| Crystal | Symmetry | System | Theory | Result | measured |
|---|---|---|---|---|---|
| NbWS4 | P-3m1, No. 164 | - | LDA | volume 17.6 Å³ per atom | - |
| SnZrSe3Te | P21/m, No. 11 | - | MS2 | density of states within about 0.4 eV of the Fermi level 0.234 states/eV per atom | - |
| KMgScN2 | P-4m2, No. 115 | ε_[001] = +0.8%, uniaxial | PBE+rVV10L | energy relative to the unstrained cell 0.200 meV/atom; uniaxial stress, positive in tension 0.524 GPa | - |
| beta-quartz GeO2 | P6222, No. 180 | - | GGA-PBE | volume 16.7 Å³ per atom | GeO2 (P42/mnm): volume = 9.20 Å³/atom (diffraction) |